Computed values

DFT (r2SCAN) gives Ce$_{3}$CuS$_{6}$ in Cmc2$_{1}$, orthorhombic a maximum sphere-projected spin moment of 0.58 μ_B, an average spin splitting in the highest 1 eV of occupied states of 0.003 eV, an avg. spin splitting (CBM to CBM + 1 eV) of 0.004 eV and an energy difference E$_{non}$-AM − E$_{AM}$ between the most stable non-altermagnetic and altermagnetic orders of 0.0 meV per magnetic atom.
DFT (r2SCAN) gives Gd$_{2}$CF$_{2}$ in P$\bar{3}$m1, trigonal a maximum sphere-projected spin moment of 6.92 μ_B.
r2SCAN+U predicts that K$_{2}$Zn$_{4}$Mn$_{2}$Si$_{4}$O$_{15}$ in Imm2, orthorhombic has a maximum sphere-projected spin moment of 4.02 μ_B and an energy difference E$_{non}$-AM − E$_{AM}$ between the most stable non-altermagnetic and altermagnetic orders of -0.4 meV per magnetic atom.
DFT (r2SCAN) predicts that Ti$_{2}$Ta$_{2}$Co in I4/mmm, tetragonal has a maximum sphere-projected spin moment of 1.35 μ_B.
r2SCAN+U gives monoclinic Sr$_{2}$MnMoO$_{6}$ a maximum sphere-projected spin moment of 4.16 μ_B and an energy difference E$_{non}$-AM − E$_{AM}$ between the most stable non-altermagnetic and altermagnetic orders of -3.4 meV per magnetic atom. Experimentally, it has an ordered moment of 4.17 μB (for Mn, 1.8 K, neutron powder diffraction).
DFT (r2SCAN) predicts that AgHf$_{2}$TeO$_{8}$ in Cmmm, orthorhombic has a maximum sphere-projected spin moment of 0.44 μ_B.
DFT (r2SCAN) predicts that Ti$_{2}$VZn$_{2}$ in C2/m, monoclinic has a maximum sphere-projected spin moment of 1.55 μ_B.
DFT (r2SCAN) predicts that Ti$_{5}$Pd$_{6}$Zn in Immm, orthorhombic has a maximum sphere-projected spin moment of 0.80 μ_B.
r2SCAN+U+rVV10 gives Rb2MnBrCl5 in I4mm a maximum sphere-projected spin moment of 3.22 μ_B.
DFT (r2SCAN) predicts that Gd$_{2}$O$_{3}$ in R$\bar{3}$c, rhombohedral has a maximum sphere-projected spin moment of 6.85 μ_B and an energy difference E$_{non}$-AM − E$_{AM}$ between the most stable non-altermagnetic and altermagnetic orders of -2.1 meV per magnetic atom.
DFT (r2SCAN) gives VPd$_{6}$Sb in P4/mmm, tetragonal a maximum sphere-projected spin moment of 1.89 μ_B.
DFT (r2SCAN) predicts that Cr$_{3}$FeRh$_{4}$ in I4/mmm, tetragonal has a maximum sphere-projected spin moment of 3.21 μ_B.